DFT results

PBEsol gives Ga3AlNAs3 [Pm, #6] (biaxially strained by +1% in the (001) plane) a strain energy of 2.061 meV per atom and a half-trace of the in-plane stress tensor (compression negative) of 1.709 GPa.
LDA predicts that TaZrCN [P63mc] has a V/N of 11.5 A^3/atom.
r²SCAN gives In2SbS [P4/mmm, #123] (remark: without LO-TO splitting) an ω_max(Γ) of 185 cm^-1.
SCAN+rVV10 predicts that BaRhO6I [P312, #149] has a computed direct band gap of 2.189 eV.
PET-OMAD-S (machine-learned potential) gives V4InC2As [P-6m2, #187] a V/N of 12.3 A^3/atom.
MS-PBEl predicts that MnGaGe [P4/nmm, #129] ((100) biaxial strain, ε∥ = -3.6%, ε⊥ = 0) has a density of states within about 0.2 eV of the Fermi energy of 0.363 states/eV per atom, a spin polarization near the Fermi level of -12.93 % and a largest local spin magnetic moment μ_spin of 1.970 Bohr magnetons. Experiment gives unstrained MnGaGe (Cu2Sb type, P4/nmm) an ordered moment of 1.66 μB (for Mn, M(I) site).
rev-vdW-DF2 predicts that TiGeO4 [I-4m2, #119] (biaxially strained by +2.4% in the (001) plane) (remark: doubtful) has an electron effective mass m* of 1.01 m0.
PBEsol predicts that ordered ZnSe0.8Te0.2 [C2/m, #12] has a formation enthalpy of -0.36 eV atom⁻¹.
r²SCAN+rVV10 predicts that TlHgFCl2 [P21/m, #11] has a first-shell ⟨d⟩ at the Hg site of 2.313 Å.
PBEsol gives NaScBi2O6 [R3, #146] (remark: doubtful) a static dielectric constant of 22.3.
r²SCAN predicts that MgHfIrTl [F-43m, #216] has a formation enthalpy of -0.25 eV atom⁻¹.
PBEsol gives ordered Sn0.5Ge0.5S0.5Te0.5 [R3m, #160] a wavenumber of the lowest-lying optical phonon at the Brillouin zone centre (negative if imaginary) of 72.03 cm^-1.
PET-OMat-S+D3(BJ) (machine-learned potential) gives BeO [F-43m] (at 8 GPa) a V/N of 6.7 A^3/atom. When BeO (P63mc) at ambient pressure is measured, the volume is 6.90 Å³/atom (diffraction).
PET-MAD-S 1.6+D3(BJ) (machine-learned potential) predicts that indium monoselenide (InSe) [C2/m, #12] (biaxially strained by -0.75% in the (100) plane) (remark: doubtful: it relaxed to a cell whose proportions differ from the given one's by over 8%) has a strain energy of 0.602 meV per atom and a half-trace of the in-plane stress tensor (compression negative) of -0.453 GPa.
GW (G0W0@r²SCAN) predicts that BeZn2CdSe4 [P-42m, #111] has a computed direct band gap of 2.738 eV.
optB86b-vdW gives Mn3N [P6322, #182] (remark: not the ground state) a V/N of 9.6 A^3/atom.